First-principles data

HSE run on PtI2 (platinum(II) iodide) (Pmna) finished: calculated direct band gap = 0.53 eV
HSE run on ordered Zr0.5Ti0.5O2 (C2/c) finished: calculated direct band gap = 4.85 eV, bandgap calculated with spin–orbit coupling (SOC) = 4.74 eV; vs observed: Zr0.5Ti0.5O2 (alloy, Pbcn): band gap = 3.65 eV (diffuse reflectance at room temperature)